Simulation summary

According to DFT-HSE06, PbGe3Te4 [Pm-3m] has a calculated smallest direct band-gap energy E_g,dir of 0.08 eV.

At the HSEsol level, AgZnInTe3 [Cm] shows a calculated smallest direct band-gap energy E_g,dir of 0.98 eV, a density of 5.97 g/cm³ and a decomposition energy (negative if stable) of 14 meV/atom.

At the DFT-HSE06 level, GdTa3O9 [C2/c] shows a calculated smallest direct band-gap energy E_g,dir of 5.85 eV and a bandgap calculated with spin–orbit coupling (SOC) of 5.76 eV.

When Li4WO5 (P-1) is measured, the optical gap is 4.12 eV (powder, absorption onset in UV-Vis diffuse reflectance). At the DFT-HSE06 level, Li4WO5 [I4] shows a calculated smallest direct band-gap energy E_g,dir of 4.85 eV and a bandgap calculated with spin–orbit coupling (SOC) of 4.68 eV.

At the DFT-HSE06 level, chalcostibite-type copper antimony diselenide shows a calculated smallest direct band-gap energy E_g,dir of 1.28 eV.

At the DFT-HSE06 level, InAsTe3 [Pnma] shows a calculated smallest direct band-gap energy E_g,dir of 0.91 eV.

At the DFT-HSE06 level, ordered ZnSe0.5S0.5 [P-4m2] shows a calculated smallest direct band-gap energy E_g,dir of 2.68 eV, a density of 4.67 g/cm³ and a decomposition energy (negative if stable) of 11 meV/atom.

At the DFT-HSE06 level, Sm3TaO7 [C2221] (remark: 4f levels left out) shows a calculated smallest direct band-gap energy E_g,dir of 5.37 eV.